We ran PET-OMAD-S+D3(BJ) (machine-learned potential) on TaVO5 [P21/m] ((001) in-plane biaxial strain of +2.4%) and found that its E_strained − E_unstrained is 11.76 meV atom⁻¹ and its ⟨σ∥⟩ (tension positive) is 6.623 GPa. We ran r2SCAN on Cd4S2SeTe [Cm] (-2% biaxial strain in the (001) plane) (remark: doubtful) and found that its hole effective mass (harmonic mean over directions) is 0.333 mₑ. When Zr6NiTe2 [P-62m] ((0001) in-plane biaxial strain of +2.4%) is calculated with RPBE, the volume per atom is 22.4 Å³ per atom. When InGa2AlO6 [R3] is calculated with SevenNet-0 (machine-learned potential), the G_VRH is 75.89 GPa, the Young's modulus (Voigt–Reuss–Hill average) is 200.2 GPa, the elastic stiffness coefficient c11 is 324.2 GPa, the elastic stiffness coefficient c12 is 156.6 GPa, the elastic stiffness coefficient c13 is 110.0 GPa and the elastic stiffness coefficient c33 is 275.2 GPa. We ran GFN1-xTB (tight binding) on a 2D slab of ZrTiS2Se2 (+2% in-plane uniaxial strain perpendicular to the shortest lattice vector, other dimensions fixed) and found that its calculated minimum direct band gap is 0.224 eV. We ran PBEsol on TaWC2 [Imm2] and found that its calculated band gap is 0.00 eV. We ran PET-OMat-S (machine-learned potential) on GaAl4As5 [R3m] and found that its volume per atom is 23.6 Å³ per atom. When CdZnTe2 [R3m] is calculated with bond-order (force field) (remark: without LO-TO splitting), the maximum zone-center phonon frequency (no LO-TO splitting) is 226 1/cm. When CuZnInSb2 [Pmmm] is calculated with PBE, the crystal density is 6.840 g/cc, the ⟨dNN⟩ is 2.765 Å and the cell length a is 3.138 Å. When TaHfC2 [C2/m] is calculated with PBE, the volume per atom is 11.8 Å³ per atom. When rock-salt AgCl [Fm-3m] (+2.4% biaxial strain in the (111) plane, other dimensions held) is calculated with WC+SOC, the average electron effective mass is 0.26 mₑ. In experiments on unstrained AgCl (Fm-3m), the electron mass is 0.302 m_e. We ran EAM (force field) on Fe2PtPd3Ni6 [Pmm2] and found that its G_VRH is 51.43 GPa, its Young's modulus (Voigt–Reuss–Hill average) is 139.5 GPa, its Poisson's ratio (Hill) is 0.356, its longitudinal sound velocity vl (polycrystalline) is 4.588 km s⁻¹, its vt (polycrystal) is 2.168 km s⁻¹ and its Debye characteristic temperature from elastic data is 314.0 K. When NaCsGeH6 [F-43m] is calculated with PBEsol, the ΔEf is 0.02 eV atom⁻¹. When GaAlAsP [Pm] (-1.5% uniaxial strain parallel to [010]) is calculated with PBEsol, the d_max from As to its first coordination shell is 2.441 Å and the mean lateral strain ε_lat is 0.367 %. We ran PBE on Ba2PbSnO6 [P4/mmm] and found that its cell length a is 4.274 Å, its cell length c is 8.562 Å, its crystal density is 7.396 g/cc, its ⟨dNN⟩ is 2.285 Å, its minimum first-shell coordination distance d_min of Sn is 2.061 Å and its d_max from Sn to its first coordination shell is 2.137 Å. When perovskite rubidium manganese trifluoride [Pm-3m] (+2.4% biaxial strain parallel to (001), zero out-of-plane strain) is calculated with CHGNet 0.3.0+D3(BJ) (machine-learned potential), the E_strained − E_unstrained is 8.115 meV atom⁻¹ and the ⟨σ∥⟩ (tension positive) is 3.066 GPa. When LaYTi2O6 [P4/mmm] (at the lattice parameters of LaYSc2O6) is calculated with HSE06, the calculated band gap is 0.00 eV. When MgCd2CuO4 [Amm2] is calculated with PBE, the total magnetic moment per atom is 0.13 μB per atom. We ran PBE on Ba4PbHf5O15 [P4/mmm] and found that its calculated minimum direct band gap is 3.412 eV. When a sheet of WMoS4 (+2% biaxial strain in its plane) is calculated with PBE, the ⟨dNN⟩ is 2.427 Å, the thickness d from the bottommost to the topmost atom is 3.092 Å, the minimum first-shell coordination distance d_min of Mo is 2.430 Å and the d_max from Mo to its first coordination shell is 2.438 Å. We ran revPBE on ruthenium aluminide [P-6m2] and found that its calculated band gap is 0.00 eV. As measured, RuAl (Pm-3m) has a band gap of 0 eV (metallic, no gap). We ran AM05 on full-Heusler FeNi2Si and found that its total magnetic moment per atom is 0.76 μB per atom. When CuAl2-type CrSb2 [I4/mcm] (spins alternating (100) planes) is calculated with PBEsol, the total magnetic moment per atom is 0.00 μB per atom. Experiment gives CrSb2 (I4/mcm) a saturation moment per atom of 0.4 μB (saturation moment). When MgZnSn4O10 [Amm2] is calculated with rigid-ion Morse (force field), the volume per atom is 12.9 Å³ per atom.